PBE gives cubic rubidium hydride (RbH) [No. 225] (on the lattice of KH) (remark: without LO-TO splitting) a highest phonon wavenumber at q = 0 (without LO–TO splitting) of 544 cm-1.
r2SCAN predicts that La2LuAlO6 [R3] has a computed Eg (direct) of 4.715 eV.
PET-OMat-S (machine-learned potential) predicts that rhombohedral Ir₃NiSi₈ (iridium nickel silicide) [No. 166] has a bulk modulus B of 168 GPa.
PBE gives trigonal InBAsSb [No. 156] a formation energy from the elements of 0.24 eV/atom.
HSE06 gives rhombohedral Bi₂FeAlO₆ (bismuth iron aluminum oxide) [No. 146] (+2.4% uniaxial strain along [1-100], other dimensions held) (remark: not the ground state; doubtful: the step to a band edge, which was taken from another method's bands, may not hold here) a computed band gap Eg of 3.05 eV.
HSE06@PBE gives hexagonal WSeTe [No. 186] (+1.5% biaxial strain in the (0001) plane, other dimensions held) a computed band gap Eg of 1.05 eV.
TPSS predicts that rhombohedral BaFe₂TiO₆ (barium iron titanium oxide) [No. 146] has a highest spin moment of any atom of 3.723 μB.
PBEsol gives Cd3SiO [Pm-3m] a computed band gap Eg of 0.00 eV.
PBEsol predicts that orthorhombic Pb₃CdSeTe₃ [No. 47] (-3.6% uniaxial strain along [010], other dimensions held) has an axial stress under uniaxial loading (tensile positive) of -5.265 GPa.
PET-MAD-S 1.6 (machine-learned potential) predicts that monoclinic CuGaW₂O₈ (copper gallium tungsten oxide) [No. 3] has a volume per atom of 10.7 Å^3/atom.
rVV10 predicts that rhombohedral GeZrN₂ [No. 166] has a lowest zone-centre optic mode frequency (negative when imaginary) of -153.7 cm-1.
PET-OMat-S+D3(BJ) (machine-learned potential) predicts that monoclinic VNbO₅ (vanadium niobium oxide) [No. 6] (remark: without LO-TO splitting) has a highest phonon wavenumber at q = 0 (without LO–TO splitting) of 823 cm-1.
HSE06@PBE gives Li2TaNbO6 [R-3] (at 3 GPa) a computed band gap Eg of 4.79 eV.
PBE predicts that cubic gadolinium orthoferrite (GdFeO₃) [No. 221] (at 20 GPa) has an electronic DOS in a window of about ±0.2 eV centered on the Fermi energy of 0.470 states/eV per atom, a DOS spin polarization near EF of -66.99 % and a highest spin moment of any atom of 6.990 μB.
GW (G₀W₀@PBE) gives trigonal InAlBN₃ [No. 156] a computed Eg (direct) of 1.984 eV.
LDA gives tetragonal Ca₂ScTaO₆ (calcium scandium tantalum oxide) [No. 123] (remark: without LO-TO splitting) a highest phonon wavenumber at q = 0 (without LO–TO splitting) of 851 cm-1.
In the lab, unstrained Ti5Sn3 (P63/mcm) shows a = 8.047, c = 5.451 Å (X-ray diffraction). PBE predicts that hexagonal Ti-Sn compound Ti₅Sn₃ [No. 193] (-2.4% biaxial strain in the (0001) plane) has an a of 7.884 Å, a c of 5.507 Å, a theoretical density of 6.672 g cm⁻³, a ⟨dNN⟩ of 2.719 Å, a shortest center-to-vertex distance in the Sn coordination polyhedron of 2.708 Å and a distance from Sn to its farthest first-shell neighbor of 3.229 Å.
PBE gives MnSn2 [I4/mcm] (-2.25% biaxial strain in the (100) plane) a net spin moment of 0.63 μB/atom.
SCAN predicts that tetragonal Ga₂Al₃P₅ (gallium aluminum phosphide) [No. 119] (at 6 GPa) has a volume per atom of 19.2 Å^3/atom.
WC gives orthorhombic Al-W compound AlW [No. 65] (on the lattice of TiW) a computed band gap Eg of 0.00 eV.
r2SCAN predicts that monoclinic Ir₂PtNiSi₄ (iridium platinum nickel silicide) [No. 6] has a volume per atom of 14.0 Å^3/atom.
When Cs2AgTaS4 (Fddd) is measured, a = 5.976, b = 14.098, c = 24.61 Å (diffraction, on the paper's own axes). PBEsol predicts that orthorhombic Cs₂AgTaS₄ (cesium silver tantalum sulfide) [No. 70] has an a of 5.876 Å, a unit-cell parameter b of 14.07 Å, a c of 24.40 Å, a theoretical density of 4.496 g cm⁻³, a ⟨dNN⟩ of 2.627 Å and a shortest center-to-vertex distance in the Ta coordination polyhedron of 2.289 Å.
PBE predicts that trigonal NbW₃SSe₇ [No. 156] (-1% uniaxial strain along [1-100]) has an electronic DOS in a window of about ±0.4 eV centered on the Fermi energy of 0.214 states/eV per atom.
r2SCAN gives trigonal In₅GaN₆ (indium gallium nitride) [No. 156] (-2% uniaxial strain along [11-20]) an E_strained − E_unstrained of 3.329 meV/atom and an axial stress under uniaxial loading (tensile positive) of -3.475 GPa.